Calculated properties

When GaMgNiO4 (space group Imma, orthorhombic) is calculated with PBEsol (remark: doubtful: two programs disagree under PBEsol), the largest atomic spin magnetic moment is 0.727 μB.
We ran PBEsol on Ag2S2SnTe (space group Cmc2_1, orthorhombic) (uniaxial strain ε = +1.5% along [100]) and found that its calculated electronic band gap is 0.00 eV.
We ran MACE-MPA-0 (machine-learned potential) on AlGa3Li4O8 (space group P1, triclinic) and found that its wavenumber of the lowest-lying optical phonon at the Brillouin zone centre (negative if imaginary) is 133.7 cm⁻¹.
When SnPt2O6 (space group C2/m) (+1.5% shear strain between [001] and [010]) is calculated with rev-vdW-DF2 (remark: doubtful), the hole effective mass (harmonic mean over directions) is 2.170 m0.
Experimentally, Co0.25Ni0.75 (alloy, fcc, Fm-3m) has a saturation moment per atom of 0.876 μB (298 K). When CoNi3 (space group I4/mmm, tetragonal) is calculated with PBEsol+SOC, the total magnetic moment per atom is 0.87 μB per atom.
When InB2Al4N7 (space group R3m) is calculated with r2SCAN, the electron band mass is 0.63 m0.
We ran PBEsol on CuPd2Sn3 (space group R-3c, rhombohedral) and found that its N(E) within ~0.4 eV of E_F is 0.443 states/eV per atom.
In experiments on unstrained C (graphite, P63/mmc), the band gap is 0.0 eV (0 K). We ran LDA (VWN) on graphite (carbon) (space group P6_3/mmc, hexagonal) (uniaxial strain ε = +1.5% along [1-100]) and found that its calculated electronic band gap is 0.00 eV.
We ran r2SCAN on CaIn2Pt4Sn (space group R-3m, rhombohedral) (remark: doubtful: it relaxed to a cell whose proportions differ from the given one's by over 8%) and found that its volume is 19.5 A^3/atom.
We ran r2SCAN on Ta5W3 (space group P4/mmm, tetragonal) (uniaxial strain ε = -1.6% along [001]) and found that its volume is 17.1 A^3/atom.
When Au2CdLaZn2 (space group P-3m1, trigonal) (uniaxial strain ε = +1.5% along [11-20]) is calculated with BLYP, the N(E) within ~0.2 eV of E_F is 0.543 states/eV per atom.
We ran PBEsol on RbKHgSb (space group P-6m2) and found that its N(E) within ~0.2 eV of E_F is 0.625 states/eV per atom.
When As2Ru2SeTe (space group P-1, triclinic) is calculated with r2SCAN+rVV10, the electron band mass is 0.85 m0.
Measurements on In3Se4 (phase not stated) find an optical gap of 0.55 eV (approximate, self-doped n-type). When In3Se4 (space group R-3m, rhombohedral) (uniaxial strain ∥ [1-100]: -3.6%, transverse dimensions constant) is calculated with HSE06+D3(BJ), the calculated electronic band gap is 0.00 eV.
When Au3Sr (space group R-3m, rhombohedral) is calculated with PET-OMat-S (machine-learned potential), the incompressibility is 56 GPa.
As measured, C25H20BrNO3 (P1) has a volume of 10.47 Å³/atom (123 K, diffraction). When C25H20BrNO3 (space group P1, triclinic) is calculated with rVV10, the volume is 10.1 A^3/atom.
When Cl6CrMgRb (space group P312, trigonal) (keeping the RbMgCrBr6 lattice) is calculated with HLE16, the largest atomic spin magnetic moment is 3.545 μB.
We ran HSEsol on Ag2VZn5 (space group I4/mmm, tetragonal) (keeping the VAu5Ag2 lattice) and found that its total magnetic moment per atom is 0.23 μB per atom.
When Cr2MoTe6 (space group C2/m) is calculated with rVV10 (remark: doubtful), the formation energy is -0.08 eV/atom.
We ran r2SCAN+rVV10 on BaFe2Se4 (space group I4/m, tetragonal) (remark: not the ground state) and found that its total magnetic moment per atom is 0.86 μB per atom.
When Ga2HfZr (space group C2, monoclinic) is calculated with PET-MAD-S 1.6 (machine-learned potential), the volume is 18.8 A^3/atom.
We ran PBEsol on beta-zirconium (space group Im-3m, cubic) and found that its N(E) within ~0.2 eV of E_F is 1.665 states/eV per atom and its mean magnitude of the group velocity on the Fermi surface is 4.262 10⁵ m/s.
We ran PBEsol on Au5Sn (space group P2/m, monoclinic) and found that its elastic Debye temperature θ_D is 134.8 K.
We ran LDA (VWN) on FMgPPb (space group P4/nmm, tetragonal) and found that its electron band mass is 1.33 m0.
We ran rev-vdW-DF2 on CH4N2Se (space group P4/nmm, tetragonal) and found that its isotropic shear modulus μ (Hill approximation) is 8.53 GPa, its E_Hill is 22.46 GPa, its stiffness matrix element C11 is 27.73 GPa, its stiffness matrix element C12 is 10.59 GPa and its stiffness matrix element C13 is 17.26 GPa.
We ran PET-OMat-S (machine-learned potential) on Hf4MgGaN2 (space group P-6m2) and found that its formation energy is -1.02 eV/atom.
When Nb2B3 (space group Cmcm) is calculated with r2SCAN, the calculated electronic band gap is 0.00 eV.
We ran r2SCAN on CuS4W (space group P2/c, monoclinic) (at a pressure of 4 GPa) and found that its maximum distance from Cu to its first-shell neighbors is 2.482 Å and its change in cell volume is -5.429 %.
Experimentally, MgSb2O6 (P42/mnm) has a band gap of 4.05 eV (powder, UV-vis diffuse reflectance). We ran PBEsol on magnesium antimonate (MgSb2O6) (space group P-42_1m, tetragonal) (remark: doubtful: two programs disagree under PBEsol) and found that its calculated direct gap E_g,dir is 0.076 eV.
We ran LAK on BiCaCu (space group P4/nmm, tetragonal) (remark: doubtful: it includes the strain energy of another functional's geometry) and found that its formation energy is -0.40 eV/atom.
We ran rVV10 on NbS6Se4Sn4 (space group P3m1, trigonal) and found that its volume is 24.2 A^3/atom.
We ran GW (G0W0@r2SCAN) on Ag2GaS4Sc (space group I-42m, tetragonal) and found that its calculated electronic band gap is 2.73 eV.